Within PBEsol, orthorhombic AgBaS2ScSe (No. 63) (under 3 GPa pressure) (remark: doubtful) is found to have an average electronic part of the relative permittivity of 8.301 and an orientationally averaged refractive index in the long-wavelength limit of 2.881.

orthorhombic HfO3Sr (No. 63) (+1.5% biaxial strain parallel to (010)) was studied in r²SCAN+D3(BJ), where its average electronic part of the relative permittivity equals 4.075 and its orientationally averaged refractive index in the long-wavelength limit equals 2.019.

Within PBEsol, monoclinic C6CaMg3 (No. 6) is found to have an average electronic part of the relative permittivity of 5.920 and an orientationally averaged refractive index in the long-wavelength limit of 2.433.

Within r2SCAN, monoclinic BK3P2 (No. 15) is found to have an average electronic part of the relative permittivity of 4.016 and an orientationally averaged refractive index in the long-wavelength limit of 2.004.

LiHg2AlSe4 (I-4) (+2% biaxial strain in the (110) plane) was studied in r2SCAN (remark: doubtful), where its average electronic part of the relative permittivity equals 6.971 and its orientationally averaged refractive index in the long-wavelength limit equals 2.640.

phenacite-type Ge3N4 was studied in EV93, where its average electronic part of the relative permittivity equals 4.789, its orientationally averaged refractive index in the long-wavelength limit equals 2.188 and its refractive index difference ne − no equals 0.032. When Ge3N4 (Fd-3m) is measured, the refractive index is 2.4 (Brillouin scattering combined with laser ultrasonics).

Within PBEsol, CaGa2Se4 (Cccm) is found to have an average electronic part of the relative permittivity of 7.529 and an orientationally averaged refractive index in the long-wavelength limit of 2.744.

Within r2SCAN, rhombohedral BaLaO6SrTa (No. 146) is found to have an average electronic part of the relative permittivity of 4.196, an orientationally averaged refractive index in the long-wavelength limit of 2.048 and a refractive index difference ne − no of -0.028.

monoclinic BrCl2HfI (No. 7) was studied in GAM, where its average electronic part of the relative permittivity equals 3.504 and its orientationally averaged refractive index in the long-wavelength limit equals 1.872.

tetragonal CdFr2H4 (No. 139) was studied in PBEsol, where its average electronic part of the relative permittivity equals 5.274, its orientationally averaged refractive index in the long-wavelength limit equals 2.296 and its refractive index difference ne − no equals -0.239.

triclinic AgAuCs2K2Sb2 (No. 2) was studied in r²SCAN+D3(BJ)-ATM (remark: doubtful), where its average electronic part of the relative permittivity equals 6.451 and its orientationally averaged refractive index in the long-wavelength limit equals 2.540.

tetragonal GeMgO4Rb2 (No. 82) was studied in r²SCAN+D3(BJ)-ATM, where its average electronic part of the relative permittivity equals 2.760, its orientationally averaged refractive index in the long-wavelength limit equals 1.661 and its refractive index difference ne − no equals -0.013.

Within LDA, tetragonal AsCa2KRbSb (No. 99) (remark: doubtful) is found to have an average electronic part of the relative permittivity of 6.340 and an orientationally averaged refractive index in the long-wavelength limit of 2.518.

tetragonal AgRbSi2 (No. 123) was studied in PBEsol (remark: doubtful), where its average electronic part of the relative permittivity equals 5.242 and its orientationally averaged refractive index in the long-wavelength limit equals 2.289.

Within PBEsol, monoclinic CsF5K3Rb (No. 8) is found to have an average electronic part of the relative permittivity of 2.154 and an orientationally averaged refractive index in the long-wavelength limit of 1.468.

monoclinic Ge3O8Zn2 (No. 12) was studied in PBEsol, where its average electronic part of the relative permittivity equals 4.109 and its orientationally averaged refractive index in the long-wavelength limit equals 2.027.